First-principles data

Q: What does PET-OMAD-S (machine-learned potential) give for ZrNb3Mo2N6 (P3m1)?
A: The elastic stiffness c44 is 216.9 GPa.

Q: What does PET-OMAD-S (machine-learned potential) give for L12 Pd3Au (biaxial ε∥ = +2%, (110) plane)?
A: The wavenumber of the lowest-lying optical phonon at the Brillouin zone centre (negative if imaginary) is 120.1 1/cm.

Task: estimate the HSE06@PBE result for W2SeTe3 (P3m1) (-0.8% biaxial strain in the (0001) plane).
Answer: calculated band gap Eg 1.0 eV

Q: What does PBE give for β-molybdenum monoboride (Cmcm)?
A: The DOS near EF (about ±0.2 eV) is 0.439 states/eV per atom and the Fermi-surface average of vF is 5.854 10⁵ m/s.

Q: What does PBE give for Au2PbP2 (Cmcm) (+1.5% biaxial strain parallel to (010), zero out-of-plane strain)?
A: The mean nearest-neighbour (NN) spacing is 2.444 Å, the shortest center-to-vertex distance in the P coordination polyhedron is 2.260 Å and the maximum distance from P to its first-shell neighbors is 2.381 Å.

Q: What does r2SCAN give for stannite-type copper cadmium tin selenide?
A: The mean atomic volume is 25 A^3/atom.
In the lab, it shows a volume of 24.26 Å³/atom (diffraction).

Q: What does LDA give for L10 PtZn?
A: The calculated band gap Eg is 0.0 eV.

Q: What does PBE+D3(BJ) give for HfSSe (P2/m) (+1% uniaxial strain along [001]) (remark: without LO-TO splitting)?
A: The highest optical phonon frequency at Γ is 310 1/cm.

Q: What does PBE give for Lu5Fe2B2C5 (Cmmm)?
A: The mean atomic volume is 13 A^3/atom.

Task: estimate the PBE result for ZrTi2GeO8 (P2).
Answer: shortest center-to-vertex distance in the Zr coordination polyhedron 2.050 Å and maximum distance from Zr to its first-shell neighbors 2.135 Å

Q: What does PET-MAD-S 1.6 (machine-learned potential) give for Ta2NbWRu4 (P4mm)?
A: The bulk modulus B0 is 213 GPa.

Task: estimate the PBE result for In3Ga2AlN6 (Cm) (+1% uniaxial strain parallel to [001]).
Answer: maximum distance from N to its first-shell neighbors 2.248 Å

Q: What does GW (G0W0@PBE) give for Hf2ZrTiSe8 (I-42m)?
A: The calculated smallest direct gap is 1.082 eV.

Q: What does r2SCAN give for WMo3S8 (Pmm2) (remark: doubtful)?
A: The electron effective mass m* is 0.70 m₀.

Task: estimate the PET-OMat-S (machine-learned potential) result for ZrCr2N3 (P-3m1).
Answer: wavenumber of the lowest-lying optical phonon at the Brillouin zone centre (negative if imaginary) 128.0 1/cm

Q: What does r2SCAN give for B1 lithium chloride (+2% biaxial strain parallel to (001), zero out-of-plane strain)?
A: The ε(0) is 16.
Measurements on unstrained LiCl (Fm-3m) find a static permittivity of 11 (single crystal, 293 K, at 1 MHz).

Task: estimate the PBEsol result for Ga3O4Cl (P4/mmm).
Answer: density ρ 5.108 g cm⁻³, mean nearest-neighbour (NN) spacing 2.101 Å, unit-cell parameter a 3.556 Å, unit-cell parameter c 7.935 Å and mean radius of the first coordination shell around the gallium site 2.033 Å

Q: What does CHGNet 0.3.0 (machine-learned potential) give for rock-salt vanadium nitride (Fm-3m) (remark: doubtful: the cell's symmetry or starting geometry may have kept it from a lower structure)?
A: The mean atomic volume is 9 A^3/atom.
When VN (Fm-3m) is measured, the volume is 8.77 Å³/atom (diffraction).

Q: What does PBE give for alpha-GeTe (R3m) (+1.6% biaxial strain in the (0001) plane, other dimensions held) (remark: without LO-TO splitting)?
A: The highest optical phonon frequency at Γ is 134 1/cm.
Measurements on unstrained GeTe (rhombohedral, R3m) find a highest zone-centre phonon of 122 cm⁻¹ (A1 mode, Raman).

Q: What does RPBE give for Ru2PtNi (P4/mmm)?
A: The Debye temperature from elastic constants is 412.0 K.

Task: estimate the PET-OMAD-S (machine-learned potential) result for B2 PtAl (Pm-3m) (+0.75% biaxial strain in the (001) plane).
Answer: wavenumber of the lowest-lying optical phonon at the Brillouin zone centre (negative if imaginary) 223.9 1/cm

Q: What does PBEsol give for AgHgO (P4/mmm)?
A: The DOS near EF (about ±0.2 eV) is 0.400 states/eV per atom, the Fermi-surface average of vF is 5.322 10⁵ m/s, the elastic stiffness c11 is 101.1 GPa, the elastic stiffness c12 is 88.27 GPa, the elastic stiffness c13 is 65.14 GPa and the elastic stiffness c33 is 205.7 GPa.

Task: estimate the PET-OMat-S (machine-learned potential) result for In4PAs3 (I-42m).
Answer: heat of formation -0.2 eV per atom

Q: What does PBE give for CoNi2Cu2 (R3m) (biaxial ε∥ = -1%, (0001) plane)?
A: The DOS near EF (about ±0.2 eV) is 0.925 states/eV per atom, the spin polarization near EF is -52.96 % and the maximum site-projected spin moment is 1.595 μB.